First-principles data

| Formula | Space group | Case | experimental value | Functional | Remark | ω_max(Γ) [cm^-1] |
|---|---|---|---|---|---|---|
| 4H-SiC | P63mc | at 2.5 GPa | SiC (3-layer polytype, F-43m) at ambient pressure: highest zone-centre phonon 795 cm⁻¹ (Raman) | Tersoff (force field) | without LO-TO splitting | 987 |
| zinc-blende indium(III) phosphide | - | (001) in-plane biaxial strain of +2% | unstrained InP (zinc blende, F-43m): highest zone-centre phonon 302 cm⁻¹ (confocal micro-Raman) | PBE | without LO-TO splitting | 277 |
| zirconium mononitride | No. 194 | lattice fixed to that of NbN | - | PET-MAD-S 1.6 (machine-learned potential) | without LO-TO splitting | 708 |
| ZrHf2Se6 | No. 162 | under 3 GPa pressure | - | PET-MAD-S 1.6+D3(BJ) (machine-learned potential) | without LO-TO splitting | 246 |
| wolframite-type indium tantalate | - | - | highest zone-centre phonon 829 cm⁻¹ (powder, Raman scattering) | r²SCAN | without LO-TO splitting | 820 |
| Cd2SSe | P3m1 | - | - | SevenNet-l3i5 (machine-learned potential) | without LO-TO splitting | 243 |
| TaW2 | Fmmm | +2.4% biaxial strain in the (001) plane, other dimensions held | - | MACE-MPA-0 (machine-learned potential) | without LO-TO splitting | 164 |
| CaK2H2I2 | No. 123 | - | - | PBE+D3(BJ) | without LO-TO splitting | 957 |
| PtS2 | P-3m1 | -1% biaxial strain in the (0001) plane | PtS2 (P-3m1): highest zone-centre phonon 343 cm⁻¹ (film, Raman) | LDA | without LO-TO splitting | 354 |
| 2H-CuInO2 | P63/mmc | +3% uniaxial strain along [0001] | unstrained CuInO2 (3-layer polytype, R-3m): highest zone-centre phonon 678 cm⁻¹ (powder, Raman) | PBE | without LO-TO splitting | 628 |
| NiPtScSi2 | No. 107 | - | - | MACE-MPA-0 (machine-learned potential) | without LO-TO splitting | 356 |
| vanadium disulfide | - | 2D sheet | - | WC | without LO-TO splitting | 440 |
| A15 IrTi3 | No. 223 | uniaxial [111] strain of -0.8% | - | PBE | without LO-TO splitting | 319 |
| CdCaPI | No. 25 | under 1 GPa pressure | - | PBE | without LO-TO splitting | 334 |
| Mg2ZnO3 | P-3m1 | -2.4% biaxial strain in the (0001) plane | - | PBEsol | without LO-TO splitting | 642 |
| SnPbSr2O6 | No. 123 | - | - | MACE-MPA-0 (machine-learned potential) | without LO-TO splitting | 678 |